DFT results

PET-OMAD-S (machine-learned potential) predicts that ordered Si₀.₅Sn₀.₅ in No. 44 (remark: without LO-TO splitting) has an ω_max(Γ) of 412 1/cm.
r²SCAN gives ordered Sc₀.₅In₀.₅N in No. 123 a CBM effective mass of 0.13 mₑ.
GGA-PBEsol predicts that CsCl-type HgLu in No. 221 has a calculated density of 13.45 g/cm^3, a mean NN distance of 3.111 Å, a lattice parameter along the a axis of 3.592 Å and an average distance from the Hg site to its 8 nearest neighbors of 3.111 Å. Measurements on it find a = 3.607 Å (diffraction).
LDA gives Al a calculated E_gap of 0.0 eV. Experiment gives Al (Fm-3m) a band gap of 0 eV (a metal, no gap).
PET-OMAD-S (machine-learned potential) gives HfTaCN in P4/mmm an E_f of -1.3 eV/atom.
GGA-PBEsol predicts that ZnO has an average volume per atom of 12 Å3/atom. When it is measured, the volume is 11.80 Å³/atom (diffraction).
MACE-MPA-0 (machine-learned potential) predicts that TaZrSi₂ in No. 123 has a lowest zone-center optical phonon frequency (negative if imaginary) of 75.35 1/cm.
GGA-PBEsol predicts that hexagonal Li₃P (biaxially strained by +1% in the (0001) plane) has a lowest zone-center optical phonon frequency (negative if imaginary) of 130.2 1/cm.